Simulation summary

Crystal, Symmetry, Theory, Remark, Result, experiment
MnNa2KF6, No. 2, r2SCAN+U, the magnetic order is undecided, saturation magnetisation μ_0M_s 0.35 T; E(lowest non-FM order) − E(FM) 0.0 meV per magnetic atom, -
Rb3Co2O5, Ama2, r2SCAN+U, the magnetic order is undecided, saturation magnetisation μ_0M_s 0.06 T; E(lowest non-FM order) − E(FM) -317 meV per magnetic atom, -
NiBa8Si, No. 129, DFT-r2SCAN, -, saturation magnetisation μ_0M_s 0.00 T; E(lowest non-FM order) − E(FM) 118 meV per magnetic atom, -
CrFeO3, No. 161, DFT-HSE06, -, saturation magnetisation μ_0M_s 0.00 T, -
gadolinium chromate(V) zircon, -, r2SCAN+U, -, saturation magnetisation μ_0M_s 1.14 T, "saturation moment per atom 1.312 μB (powder, 4 K, SQUID magnetometry at 9 T)"
TiCo3O5, No. 5, r2SCAN+U, the magnetic order is undecided, saturation magnetisation μ_0M_s 0.00 T; E(lowest non-FM order) − E(FM) -19.7 meV per magnetic atom, -
TcNbSrKO6, No. 216, r2SCAN+rVV10, -, saturation magnetisation μ_0M_s 0.00 T; E(lowest non-FM order) − E(FM) -156.4 meV per magnetic atom, -